GGA-PBEsol gives rock-salt ScSb an elastic tensor component C$_{44}$ of 23.20 GPa. PET-OMat-S (machine-learned potential) predicts that CuMnSeTe (R3m) (remark: not the ground state) has an elastic tensor component C$_{44}$ of 22.25 GPa, a Voigt-Reuss-Hill Poisson ratio ν$_{VRH}$ of 0.329, a polycrystalline longitudinal sound velocity of 3.808 km s⁻¹, a v$_t$ (polycrystal) of 1.923 km s⁻¹ and a θ$_D$ from the mean sound velocity of 236.4 K. PET-OMAD-S (machine-learned potential) predicts that NbC (No. 187) (lattice parameters set to NbN values) has an elastic tensor component C$_{44}$ of 94.97 GPa. GGA-PBEsol predicts that wurtzite InAs has an elastic tensor component C$_{44}$ of 21.42 GPa, a Voigt-Reuss-Hill Poisson ratio ν$_{VRH}$ of 0.301, an empirical-model Hv of 3.919 GPa, a polycrystalline longitudinal sound velocity of 4.032 km s⁻¹, a v$_t$ (polycrystal) of 2.150 km s⁻¹ and a θ$_D$ from the mean sound velocity of 235.3 K. Experiment gives InAs (F-43m) a Poisson's ratio of 0.3, a Knoop hardness of 3.8 GPa, a longitudinal speed of sound of 4.28 km/s and a transverse speed of sound of 2.35 km/s. Experiment gives InAs (sphalerite, F-43m) a Debye temperature of 249 K (0 K). GFN1-xTB (tight binding) predicts that Sn (P63/mmc) has an elastic tensor component C$_{44}$ of 17.20 GPa, a Voigt-Reuss-Hill Poisson ratio ν$_{VRH}$ of 0.354, an empirical-model Hv of 2.849 GPa, a polycrystalline longitudinal sound velocity of 3.819 km s⁻¹, a v$_t$ (polycrystal) of 1.816 km s⁻¹ and a θ$_D$ from the mean sound velocity of 186.9 K. As measured, Sn (I41/amd) has a Poisson's ratio of 0.36, a Vickers hardness of 5 kgf/mm² (typical value), a longitudinal speed of sound of 3400 m/s (298 K, approximate typical value), a transverse speed of sound of 1.67 km/s (polycrystal, 295 K) and a Debye temperature of 200 K (calorimetric, limit T to 0 K). r²SCAN gives CuMg$_3$O$_4$ (No. 221) (lattice parameters set to Mg$_3$CdO$_4$ values) an elastic tensor component C$_{44}$ of 114.4 GPa, a largest local magnetic moment (spin contribution) of 0.174 Bohr magnetons, a Voigt-Reuss-Hill Poisson ratio ν$_{VRH}$ of 0.219, a polycrystalline longitudinal sound velocity of 6.816 km s⁻¹, a v$_t$ (polycrystal) of 4.090 km s⁻¹ and a θ$_D$ from the mean sound velocity of 613.3 K. MACE-MPA-0+D3(BJ) (machine-learned potential) predicts that Hf$_3$Si$_3$N$_8$ (No. 146) has an elastic tensor component C$_{44}$ of 76.25 GPa, a Voigt-Reuss-Hill Poisson ratio ν$_{VRH}$ of 0.289, a polycrystalline longitudinal sound velocity of 6.038 km s⁻¹, a v$_t$ (polycrystal) of 3.289 km s⁻¹ and a θ$_D$ from the mean sound velocity of 486.4 K. MACE-MPA-0 (machine-learned potential) gives TiMg$_2$GeO$_6$ (No. 146) an elastic tensor component C$_{44}$ of 69.94 GPa, a Voigt-Reuss-Hill Poisson ratio ν$_{VRH}$ of 0.278, a polycrystalline longitudinal sound velocity of 7.932 km s⁻¹, a v$_t$ (polycrystal) of 4.401 km s⁻¹ and a θ$_D$ from the mean sound velocity of 669.6 K. PET-OMat-S (machine-learned potential) predicts that Au$_5$Ni$_3$ (No. 99) has an elastic tensor component C$_{44}$ of 49.70 GPa. PET-OMat-S (machine-learned potential) predicts that CuMgP (No. 189) has an elastic tensor component C$_{44}$ of 37.88 GPa. GGA-PBEsol gives In$_4$PAsSb$_2$ (No. 156) an elastic tensor component C$_{44}$ of 18.57 GPa, a Voigt-Reuss-Hill Poisson ratio ν$_{VRH}$ of 0.307, an empirical-model Hv of 3.309 GPa, a polycrystalline longitudinal sound velocity of 3.791 km s⁻¹, a v$_t$ (polycrystal) of 1.999 km s⁻¹ and a θ$_D$ from the mean sound velocity of 212.7 K. PET-OMat-S (machine-learned potential) gives PtCo$_4$Mn$_5$ (No. 123) an elastic tensor component C$_{44}$ of 108.3 GPa, a Voigt-Reuss-Hill Poisson ratio ν$_{VRH}$ of 0.320, a polycrystalline longitudinal sound velocity of 5.677 km s⁻¹, a v$_t$ (polycrystal) of 2.923 km s⁻¹ and a θ$_D$ from the mean sound velocity of 421.7 K. PET-OMAD-S (machine-learned potential) predicts that Li2AuCuCd4 (R3m) has an elastic tensor component C$_{44}$ of 17.48 GPa, a Voigt-Reuss-Hill Poisson ratio ν$_{VRH}$ of 0.369, a polycrystalline longitudinal sound velocity of 3.144 km s⁻¹, a v$_t$ (polycrystal) of 1.431 km s⁻¹ and a θ$_D$ from the mean sound velocity of 187.3 K. PET-OMat-S+D3(BJ) (machine-learned potential) gives Ga$_4$TeSe$_2$S (No. 156) an elastic tensor component C$_{44}$ of 10.85 GPa and a Voigt-Reuss-Hill Poisson ratio ν$_{VRH}$ of 0.203. MACE-MPA-0 (machine-learned potential) gives PbZnPAs (No. 156) (lattice parameters set to ZnSnPAs values) an elastic tensor component C$_{44}$ of 9.31 GPa. PET-OMat-S (machine-learned potential) predicts that HfSiC2 (P63mc) has an elastic tensor component C$_{44}$ of 22.03 GPa. GGA-PBEsol predicts that fluorite-type In$_2$Au has an elastic tensor component C$_{44}$ of 24.69 GPa, a Voigt-Reuss-Hill Poisson ratio ν$_{VRH}$ of 0.357, a polycrystalline longitudinal sound velocity of 3.125 km s⁻¹, a v$_t$ (polycrystal) of 1.474 km s⁻¹ and a θ$_D$ from the mean sound velocity of 172.9 K. When it is measured, the Debye temperature is 187 K. PET-OMat-S (machine-learned potential) gives YLi2B2C (I4/mmm) an elastic tensor component C$_{44}$ of 26.03 GPa and a Voigt-Reuss-Hill Poisson ratio ν$_{VRH}$ of 0.295. MACE-MPA-0 (machine-learned potential) gives Au$_3$Be$_4$Mg (No. 146) an elastic tensor component C$_{44}$ of 29.61 GPa, a Voigt-Reuss-Hill Poisson ratio ν$_{VRH}$ of 0.401, a polycrystalline longitudinal sound velocity of 4.019 km s⁻¹, a v$_t$ (polycrystal) of 1.634 km s⁻¹ and a θ$_D$ from the mean sound velocity of 233.8 K. MACE-MPA-0 (machine-learned potential) gives AgCu3Co2Sb2 (R3m) an elastic tensor component C$_{44}$ of 18.48 GPa. MACE-MPA-0 (machine-learned potential) predicts that CoNiCu2 (R-3m) has an elastic tensor component C$_{44}$ of 59.57 GPa, a Voigt-Reuss-Hill Poisson ratio ν$_{VRH}$ of 0.304, a polycrystalline longitudinal sound velocity of 5.436 km s⁻¹, a v$_t$ (polycrystal) of 2.886 km s⁻¹ and a θ$_D$ from the mean sound velocity of 427.1 K. r²SCAN predicts that R8 Si (R-3) has an elastic tensor component C$_{44}$ of 70.35 GPa, a Voigt-Reuss-Hill Poisson ratio ν$_{VRH}$ of 0.179, an empirical-model Hv of 10.70 GPa, a polycrystalline longitudinal sound velocity of 8.410 km s⁻¹, a v$_t$ (polycrystal) of 5.257 km s⁻¹ and a θ$_D$ from the mean sound velocity of 655.6 K. When Si (3-layer polytype, Fd-3m) is measured, the Debye temperature is 625 K (calorimetric, fitted where Cm = half of 3R). When Si (Fd-3m) is measured, the Poisson's ratio is 0.23 (substrate, approximate) and the microindentation hardness is 1150 kgf/mm². When Si (cubic, Fd-3m) is measured, the longitudinal speed of sound is 8.98 km/s (0 K). When Si (diamond, Fd-3m) is measured, the transverse speed of sound is 5845 m/s (298 K). PET-MAD-S 1.6 (machine-learned potential) gives SnCuIn (No. 139) an elastic tensor component C$_{44}$ of 14.73 GPa, a Voigt-Reuss-Hill Poisson ratio ν$_{VRH}$ of 0.362, a polycrystalline longitudinal sound velocity of 3.327 km s⁻¹, a v$_t$ (polycrystal) of 1.548 km s⁻¹ and a θ$_D$ from the mean sound velocity of 187.9 K. MACE-MPA-0 (machine-learned potential) predicts that AlGa$_4$InN$_6$ (No. 156) has an elastic tensor component C$_{44}$ of 72.34 GPa. SevenNet-0 (machine-learned potential) gives V$_3$MnAg$_2$O$_8$ (No. 160) (remark: not the ground state) an elastic tensor component C$_{44}$ of 7.38 GPa, a Voigt-Reuss-Hill Poisson ratio ν$_{VRH}$ of 0.391, a polycrystalline longitudinal sound velocity of 4.203 km s⁻¹, a v$_t$ (polycrystal) of 1.781 km s⁻¹ and a θ$_D$ from the mean sound velocity of 257.1 K. MACE-MPA-0 (machine-learned potential) predicts that NiAlCo (No. 156) has an elastic tensor component C$_{44}$ of 69.27 GPa, a maximum phonon frequency at Γ (simulation cell) of 312.2 cm^-1, a Voigt-Reuss-Hill Poisson ratio ν$_{VRH}$ of 0.309, a polycrystalline longitudinal sound velocity of 6.089 km s⁻¹, a v$_t$ (polycrystal) of 3.203 km s⁻¹ and a θ$_D$ from the mean sound velocity of 466.8 K. PET-MAD-S 1.6 (machine-learned potential) predicts that GaIn$_2$P$_2$As (No. 164) has an elastic tensor component C$_{44}$ of 43.28 GPa. PET-OMat-S (machine-learned potential) gives Ba$_2$CsPCl$_2$ (No. 187) an elastic tensor component C$_{44}$ of 9.54 GPa. GGA-PBEsol predicts that AuAgO (No. 123) has an elastic tensor component C$_{44}$ of 3.62 GPa. SevenNet-0+D3(BJ) (machine-learned potential) predicts that ordered SbTe$_{0.5}$Se$_{0.5}$ (No. 156) has an elastic tensor component C$_{44}$ of 16.82 GPa. PET-MAD-S 1.6 (machine-learned potential) gives Al$_2$Ga$_2$InSb$_5$ (No. 160) an elastic tensor component C$_{44}$ of 22.54 GPa, a Voigt-Reuss-Hill Poisson ratio ν$_{VRH}$ of 0.274, an empirical-model Hv of 3.827 GPa, a polycrystalline longitudinal sound velocity of 4.030 km s⁻¹, a v$_t$ (polycrystal) of 2.248 km s⁻¹ and a θ$_D$ from the mean sound velocity of 238.8 K. SevenNet-l3i5 (machine-learned potential) gives SnLa$_2$PbO$_6$ (No. 146) an elastic tensor component C$_{44}$ of 34.93 GPa, a Voigt-Reuss-Hill Poisson ratio ν$_{VRH}$ of 0.346, a polycrystalline longitudinal sound velocity of 4.429 km s⁻¹, a v$_t$ (polycrystal) of 2.147 km s⁻¹ and a θ$_D$ from the mean sound velocity of 280.2 K.